First-principles data

Task: estimate the DFT (PBEsol) result for WMoN2 [Cc, no. 9] (+1.5% biaxial strain parallel to (010)).
Answer: V/N 10.1 Å^3/atom

Q: What does DFT (PBEsol) give for Ba2ZrSnO6 [P4/mmm]?
A: The V/N is 14.3 Å^3/atom.

In experiments on Cu (Fm-3m), the volume is 11.81 Å³/atom (diffraction).
Task: estimate the DFT (PBEsol) result for Cu [Fm-3m, no. 225].
Answer: V/N 11.3 Å^3/atom

Q: What does PET-MAD-S 1.6 (machine-learned potential) give for TaNbN2 [P-6m2] (-1.5% biaxial strain in the (0001) plane)?
A: The V/N is 10.4 Å^3/atom.

Task: estimate the PBE+D3(BJ) result for InAuP2O6 [C2, no. 5].
Answer: V/N 14.7 Å^3/atom

Experiment gives PtS2 (P-3m1) a volume of 18.26 Å³/atom (diffraction).
Q: What does MACE-MPA-0+D3(BJ) (machine-learned potential) give for PtS2 [P-3m1] (remark: doubtful: it relaxed to a cell whose proportions differ from the given one's by over 8%)?
A: The V/N is 18.3 Å^3/atom.

Task: estimate the MACE-MPA-0 (machine-learned potential) result for Na2TaNbO6 [P4/mmm].
Answer: V/N 12.8 Å^3/atom

Q: What does DFT (PBEsol) give for Fe2GaN3 [Imm2] (+2.4% biaxial strain in the (100) plane)?
A: The V/N is 10.3 Å^3/atom.